Compound & Space group & System & Method & Remark & Volume per atom [Å³ per atom] & experiment \\
\hline
YPb2Mn3O8 & P4/mmm & - & PBE+U & - & 12.9 & - \\
MnSnS$_3$ & R3m & - & vdW-DF-C09 & - & 19.5 & - \\
NaZn2In2 & I4/mmm & - & LDA & - & 20.8 & - \\
Ge$_3$C$_5$ & P$\bar{4}$3m & - & GGA-PBE & - & 10.5 & - \\
Hf$_2$ZrCN$_2$ & I4/mmm & (001) plane strained biaxially by -2.4% & PET-MAD-S 1.6 (machine-learned potential) & - & 11.7 & - \\
B2 TiCu & Pm$\bar{3}$m & initialized in the CsCl-type phase & GGA-PBEsol & - & 13.9 & TiCu (P4/mmm): volume = 14.08 Å³/atom (diffraction) \\
GeSi3O8 & P312 & P312 order with 50% unlike pairs & GGA-PBEsol & - & 16.2 & - \\
Al$_{2}$GaInO$_{6}$ & R3 & - & WC & - & 10.0 & - \\
TaVNb$_2$O$_{10}$ & Cm & pressurized to 5 GPa & r²SCAN & - & 12.6 & - \\
Ge$_2$N$_2$O & Cmc2$_1$ & - & MACE-MPA-0 (machine-learned potential) & - & 14.2 & volume = 13.68 Å³/atom (diffraction) \\
Nb$_4$VC$_2$N$_3$ & P$\bar{6}$m2 & - & GGA-PBEsol & - & 10.5 & - \\
Pb$_2$STe & P4/nmm & pressurized to 4.5 GPa & r²SCAN & - & 28.6 & - \\
NiFe & R$\bar{3}$m & (0001) plane strained biaxially by +1.6% & MACE-MPA-0 (machine-learned potential) & - & 11.7 & unstrained NiFe (P4/mmm): volume = 11.49 Å³/atom (diffraction) \\
VOCl & Pmmn & (001) plane strained biaxially by +2.25% & r²SCAN+D3(BJ) & - & 16.7 & unstrained VOCl (Pmmn): volume = 16.44 Å³/atom (diffraction) \\
Ga$_2$AlN$_3$ & Imm2 & - & GGA-PBE & - & 11.4 & - \\
TiMoCo$_4$ & F$\bar{4}$3m & - & PET-OMat-S (machine-learned potential) & - & 12.1 & - \\
Mn$_2$AlB$_2$ MAB phase & - & - & PET-OMat-S (machine-learned potential) & - & 9.0 & volume = 9.35 Å³/atom (diffraction) \\
TiNb2MoCo8 & P-4m2 & - & GGA-PBE & - & 12.4 & - \\
Ga3AlP4 & Pmm2 & -1% uniaxial strain along [001] & PET-OMat-S (machine-learned potential) & - & 20.8 & - \\
GeSi11 & Pmm2 & +3% uniaxial strain along [010] & GGA-PBEsol & - & 20.7 & - \\
Sn3SSeTe & I4mm & -1% biaxial strain in the (100) plane & CHGNet 0.3.0 (machine-learned potential) & - & 29.0 & - \\
HfV$_5$CN$_5$ & P3m1 & - & RPBE & - & 9.6 & - \\
Mn$_{11}$Fe$_{12}$C$_6$ & Fm$\bar{3}$m & - & GGA-PBE & - & 9.6 & - \\
ZrTi$_2$N$_3$ & Immm & - & GGA-PBE & - & 10.5 & - \\
MgSnO3 & R3c & at 5 GPa & rigid-ion Morse (force field) & - & 10.9 & - \\
HfP2S6 & Fdd2 & - & r²SCAN & - & 27.4 & - \\
In$_3$AlN$_4$ & P3m1 & - & PET-OMat-S (machine-learned potential) & - & 14.7 & - \\
wurtzite MgTe & - & (11$\bar{2}$0) plane strained biaxially by +1% & PET-MAD-S 1.6 (machine-learned potential) & - & 34.2 & unstrained MgTe (P63mc): volume = 33.00 Å³/atom (diffraction) \\
WCo2 & Fd-3m & - & GGA-PBE & doubtful & 12.0 & - \\
PrSbTe & P4/nmm & - & GGA-PBE & - & 29.7 & - \\
Nb$_2$HfO$_6$ & P4$_2$/mnm & - & GGA-PBEsol & - & 11.9 & - \\
CdMgC$_2$S$_6$ & R$\bar{3}$ & (0001) plane strained biaxially by +0.5% & r²SCAN & - & 19.3 & - \\